Simulation summary

DFT (PBEsol) run on Fe6Al3VSi2 [Cmmm], +1.6% uniaxial strain along [001] finished: density of states within about 0.4 eV of the Fermi energy = 0.754 states/eV per atom, strain energy per atom = 2.491 meV atom⁻¹, uniaxial stress σ (positive in tension) = 4.530 GPa
PET-OMAD-S (machine-learned potential) run on MgP4 [P21/c] finished: volume = 19.3 Å^3/atom [lab value: volume 19.46 Å³/atom (diffraction)]
r2SCAN meta-GGA run on Zr3NbGa2N2 [P3m1] (remark: without LO-TO splitting) finished: highest phonon wavenumber at q = 0 (without LO–TO splitting) = 524 1/cm
DFT (PBEsol) run on Al3NPAs [P3m1] (remark: without LO-TO splitting) finished: highest phonon wavenumber at q = 0 (without LO–TO splitting) = 669 1/cm
DFT (PBEsol) run on BaRbAs [P63/mmc] finished: electron band mass = 0.27 m0
r2SCAN+D3(BJ) run on In2SSe2 [C2/m] finished: reciprocal of the direction-averaged inverse hole effective mass = 0.638 m0
HSE12s run on SrAuCuSi2 [F222] finished: density of states within about 0.4 eV of the Fermi energy = 0.268 states/eV per atom
DFT (PBEsol) run on Ruddlesden-Popper Ba2SnO4 [I4/mmm] finished: low-frequency dielectric constant = 20.0